DFT results

At the DFT (PBE) level, BiMn2VO7 [No. 8] (+1% biaxial strain in the (001) plane) shows a mean electron mass of 0.87 m_e.
According to PBE0, InGa2As3 [No. 156] has a theoretical smallest direct gap of 1.036 eV.
At the PET-MAD-S 1.6+D3(BJ) (machine-learned potential) level, Ca2SnO4 [No. 55] (-1% uniaxial strain along [001]) (remark: without LO-TO splitting) shows a top optical phonon of 613 cm-1.
Measurements on unstrained GaP (F-43m) find a volume of 20.24 Å³/atom (diffraction). According to MACE-MPA-0+D3(BJ) (machine-learned potential), GaP [R-3m] (-0.5% biaxial strain in the (11-20) plane) has a volume of 20 Å³/atom.
According to DFT (PBEsol), LiBi [No. 123] (at 4 GPa) (remark: without LO-TO splitting) has a top optical phonon of 313 cm-1.
According to DFT (r2SCAN), Ti3V2Si3 [No. 193] (-1.5% biaxial strain in the (10-10) plane) has a lattice constant c of 4.851 Å, a density of 4.899 g/cm³, a mean distance to the nearest neighbour of 2.509 Å, a shortest distance from Ti to its first shell of neighbours of 2.534 Å, a longest distance from Ti to its first shell of neighbours of 3.160 Å and a strain normal to the (10-10) plane of 0.981 %.
At the DFT (PBE) level, YMn16Ga12 [No. 217] shows a theoretical gap between filled and empty bands at the mesh's k-points, which can be wider than the band gap (0 if under 0.1 eV) of 0.00 eV.
At the DFT (r2SCAN) level, Si5C3 [Pm] (at 3 GPa) shows a volume of 11 Å³/atom.
In experiments on ZnS (P63mc), the band gap is 3.83 eV (8H). At the DFT (r2SCAN) level, 8H-ZnS shows a theoretical band gap of 2.7 eV.
Measurements on HfO2 (phase not stated) find a band gap of 5.93 eV. According to PBE0@PBE, cubic HfO2 has a theoretical band gap of 6.4 eV.
Measurements on PbTe (Fm-3m) find a bulk modulus of 39.8 GPa. According to DFT (PBE), rocksalt PbTe [No. 225] has a bulk modulus of 39 GPa.
At the DFT (r2SCAN) level, a two-dimensional crystal of WReS4 (remark: doubtful: it includes the strain energy of another functional's geometry) shows an energy of formation of -0.6 eV/atom.
Experimentally, Li3Sb (Fm-3m) has a band gap of 1.25 eV (β). According to HSE06@PBE, Li3Sb [No. 225] has a theoretical band gap of 1.2 eV.
According to DFT (PBEsol), perovskite Ti3AlC (at 2 GPa) has a volume of 14 Å³/atom.
According to DFT (PBEsol), Au3Zn [Pm-3m] has an energy of formation of -0.1 eV/atom.
At the MACE-MPA-0 (machine-learned potential) level, LaPb2TaO6 [No. 12] shows a shear modulus (Hill average) of 36.48 GPa, a Young's modulus (Hill average) of 98.07 GPa, a Poisson's ratio (Hill average) of 0.344, a longitudinal speed of sound in a polycrystal of 4.198 km/s, a transverse speed of sound in a polycrystal of 2.047 km/s and an elastic Debye temperature of 272.6 K.
According to DFT (LDA), CrMnSeTe [No. 156] (on the lattice of CrFeSeTe) has a net moment of 1.5 μB/atom.
At the DFT (PBE) level, InBPSb [R3m] shows a transverse speed of sound in a polycrystal of 2.927 km/s and an elastic Debye temperature of 342.9 K.
At the PBE+D3(BJ) level, PbTiBr6 [No. 146] shows a static permittivity of 15.
At the DFT (PBE) level, Ba2Co2Al [C2] shows a largest spin moment on one atom of 0.870 μB.
At the DFT (r2SCAN) level, TiTaC2 [Pmmn] (+0.8% uniaxial strain along [100]) shows a longest distance from Ta to its first shell of neighbours of 2.235 Å and a mean transverse strain of -0.155 %.
According to PBE+U, Cr2Ag5O6 [P-31m] has a volume of 13 Å³/atom.
According to PET-OMat-S (machine-learned potential), GdPt2AgZn2 [No. 44] (+2.4% biaxial strain in the (001) plane) has a volume of 18 Å³/atom.
According to DFT (PBEsol), Mo3InSe3 [No. 176] (-3% biaxial strain in the (0001) plane) has an energy relative to the unstrained cell of 7.787 meV/atom and a mean in-plane stress, positive in tension of -1.831 GPa.
At the DFT (PBEsol) level, a two-dimensional crystal of CoCrS2Br2 (+0.8% biaxial strain in its plane) shows a net moment of 0.5 μB/atom.
At the DFT (PBEsol) level, FeIr3PtNi3 [P-4m2] shows a density of states within about 0.2 eV of the Fermi level of 1.164 states/eV per atom, a spin polarisation near the Fermi level of 3.99 % and a largest spin moment on one atom of 2.447 μB.
According to GFN1-xTB (tight binding), 2H-Si0.5Ge0.5 has a theoretical smallest direct gap of 1.050 eV.
In experiments on unstrained NaNO2 (Imm2), the optical gap is 3.14 eV (293.15 K, optical absorption edge). At the GW (G₀W₀@PBE) level, NaNO2 [Imm2] (+3% shear strain between [001] and [100]) shows a theoretical band gap of 6.5 eV.
According to PET-OMat-S (machine-learned potential), ScNbGe2Te2 [No. 99] has a lowest optical phonon at the zone centre (negative if imaginary) of 87.53 cm⁻¹.
At the PBE+D3 level, Ga4Se3S [P3m1] (remark: doubtful: it includes the strain energy of another functional's geometry) shows an energy of formation of -0.6 eV/atom.
At the DFT (r2SCAN) level, In2NSb [No. 115] (remark: doubtful) shows a density of states within about 0.2 eV of the Fermi level of 0.386 states/eV per atom and a mean Fermi velocity of 5.256 10⁵ m/s.
According to SevenNet-l3i5 (machine-learned potential), CdSbSnBr [No. 59] (remark: without LO-TO splitting) has a top optical phonon of 130 cm-1.